DFT results

AlGa2Sb3 [#44] / GW (G₀W₀@PBE) / theoretical energy gap 0.82 eV
ordered Hf0.25Ti0.75Si [#6], -2% biaxial strain in the (001) plane / optB86b-vdW / theoretical energy gap 0.00 eV
ordered In0.5Al0.5N [#156] / GW (G₀W₀@PBE) / theoretical energy gap 1.92 eV; vs experimental value: In0.5Al0.5N (alloy, wurtzite, P63mc): optical gap 2.56 eV (film, sputtered on sapphire, degenerate n-type 10^20-10^21 cm-3, Burstein-Moss shifted)
In [Im-3m], +2% uniaxial strain along [111], other dimensions held / revPBE+SOC / theoretical energy gap 0.00 eV; vs experimental value: unstrained In (phase not stated): band gap 0 eV (a metal, no gap)
KNaLi2Se2 [P4mm], -1% biaxial strain in the (001) plane / PBE0@PBE / theoretical energy gap 3.72 eV
ordered In0.5Ga0.5P [#156] / optB88-vdW / theoretical energy gap 0.58 eV; vs experimental value: In0.5Ga0.5P (alloy, F-43m): band gap 1.85 eV (direct)
BiAg2Li [#225], on the lattice of LiAg2Sb / DFT (PBE) / theoretical energy gap 0.00 eV
InS [P63mc] / HSE06+D3(BJ) / theoretical energy gap 0.00 eV; vs experimental value: InS (orthorhombic, Pnnm): band gap 2.11 eV (single crystal, 10 K, optical absorption)